Simulation summary

When GaAlBaSe₄ [No. 40] is calculated with r²SCAN, the hole mass (harmonic mean over directions) is 0.732 m_e, the highest zone-centre vibration of the computed cell is 392.6 cm⁻¹ and the energy of mixing from BaGa2Se4 and BaAl2Se4 in the Cccm structure is 1.631 meV/atom. We ran r²SCAN on Ta₂SrSi₂C [No. 123] and found that its formation energy is -0.5 eV per atom. When Zr₂SiGeO₈ [No. 119] is calculated with r2SCAN+D3(BJ)-ATM, the theoretical band gap is 5.3 eV. We ran HSE on RbIBr₂ [No. 194] and found that its theoretical smallest direct gap is 3.064 eV, its hole mass (harmonic mean over directions) is 2.130 m_e, its elastic constant C11 is 7.74 GPa, its elastic constant C12 is 4.96 GPa, its elastic constant C13 is 6.48 GPa and its elastic constant C33 is 15.03 GPa. When WNb₅ [No. 65] is calculated with PET-OMat-S (machine-learned potential), the lowest optical phonon at the zone centre (negative if imaginary) is 105.5 cm⁻¹. We ran HSE on PbGeSi₂O₈ [No. 71] and found that its electron effective mass is 0.29 electron masses. When CsRb3Co2O4 [Amm2] is calculated with HSE, the largest spin moment on one atom is 2.445 μB. When TiCaN₂ [No. 129] (on the lattice of CaHfN2) is calculated with r²SCAN, the mean distance to the nearest neighbour is 2.134 Å and the mean distance from the Ti site to its 5 nearest neighbours is 2.053 Å. When Fe₂PbI₆ [No. 12] is calculated with optB88-vdW, the magnetic moment is 0.9 μB per atom. When AuCaAs [No. 187] is calculated with HSE, the lowest optical phonon at the zone centre (negative if imaginary) is 42.43 cm⁻¹. We ran PBEsol+DMFT on Cu₃VY₂ [No. 166] (on the lattice of Y2VIr3) and found that its largest lasting moment of a d shell in the paramagnet is 2.747 μB and its largest instantaneous moment of a d shell is 3.128 μB. When ZnLaSi [No. 129] is calculated with GGA-PBEsol, the lowest optical phonon at the zone centre (negative if imaginary) is 64.99 cm⁻¹. We ran WC on SnRbSb [No. 160] (remark: doubtful: the gap is so narrow that the bands may be inverted) and found that its electron effective mass is 0.08 electron masses. We ran PET-OMat-S (machine-learned potential) on FeRuZrSc [No. 216] (-1.5% biaxial strain in the (001) plane) and found that its volume is 16 Å³ per atom. We ran optB88-vdW on MgO₂ [No. 205] and found that its lowest optical phonon at the zone centre (negative if imaginary) is 223.1 cm⁻¹. We ran HISS on Sn₂PtSrSi [No. 107] (remark: without LO-TO splitting) and found that its highest zone-center phonon is 365 cm⁻¹. When VMoPd [P4/nmm] is calculated with optB88-vdW, the theoretical band gap is 0.0 eV. We ran Stillinger-Weber (force field) on Zn₄HgCdS₄Se₂ [No. 8] and found that its shear modulus (Hill average) is 29.45 GPa, its Young's modulus (Hill average) is 77.74 GPa, its highest zone-centre vibration of the computed cell is 448.3 cm⁻¹, its energy of mixing from HgZn2S2Se and CdZn2S2Se in the Imm2 structure is 0.024 meV/atom, its Poisson's ratio (Hill average) is 0.320 and its longitudinal speed of sound in a polycrystal is 4.580 km/s. When CB₄Cl₆O [No. 160] is calculated with r2SCAN+D3(BJ)-ATM, the volume is 22 Å³ per atom. When it is measured, the volume is 22.69 Å³/atom (292 K, diffraction). When Cu₂CaSe₂ [No. 164] is calculated with RPA@r2SCAN, the formation energy is -1.0 eV per atom. When HgZnPd₄Ca₄ [No. 12] is calculated with GGA-PBEsol, the bulk modulus is 71 GPa. We ran GGA-PBEsol on Au₂S [No. 224] (at 4 GPa) (remark: without LO-TO splitting) and found that its highest zone-center phonon is 438 cm⁻¹. We ran MACE-MPA-0 (machine-learned potential) on Mn₂CaSi₂N [No. 139] (remark: not the ground state) and found that its formation energy is -0.6 eV per atom. We ran GGA-PBEsol on BeCd2Se3 [P3m1] and found that its lowest optical phonon at the zone centre (negative if imaginary) is 23.15 cm⁻¹. We ran HSE on MnNi [No. 166] and found that its magnetic moment is 2.4 μB per atom. When HgZnSe2 [Pmn21] is calculated with GGA-PBEsol, the shear modulus (Hill average) is 19.87 GPa, the Young's modulus (Hill average) is 53.35 GPa, the Poisson's ratio (Hill average) is 0.343, the longitudinal speed of sound in a polycrystal is 3.458 km/s, the transverse speed of sound in a polycrystal is 1.692 km/s and the elastic Debye temperature is 192.6 K. We ran TPSSh on SiO₂ [No. 182] (+2.25% shear strain between [11-20] and [1-100]) and found that its theoretical band gap is 6.8 eV. Experiment gives unstrained SiO2 (amorphous, fused silica) a band gap of 9.0 eV (298 K). We ran AM05 on MnZn2CoSe4 [P-42m] (+0.75% uniaxial strain along [001]) and found that its density of states within about 0.2 eV of the Fermi level is 0.753 states/eV per atom, its spin polarisation near the Fermi level is -11.13 % and its largest spin moment on one atom is 3.980 μB. When La2Sc3P4As [Imm2] (+0.8% biaxial strain in the (010) plane) is calculated with r²SCAN, the lattice constant a is 4.031 Å, the lattice constant b is 5.717 Å, the lattice constant c is 20.16 Å, the density is 4.371 g/cm³, the mean distance to the nearest neighbour is 2.791 Å and the shortest distance from As to its first shell of neighbours is 2.736 Å. We ran HSE on GaAgGeS₄ [No. 82] and found that its volume is 23 Å³ per atom. We ran r2SCAN+rVV10 on MoCaO₄ [No. 141] (remark: doubtful: it includes the strain energy of another functional's geometry) and found that its formation energy is -2.8 eV per atom. As measured, MoCaO4 (I41/a) has a formation enthalpy of -1545 kJ/mol, or -2.668 eV/atom (298.15 K, solution calorimetry and solubility). We ran r²SCAN on AgLiCdSiS4 [I-4] and found that its electron effective mass is 0.28 electron masses.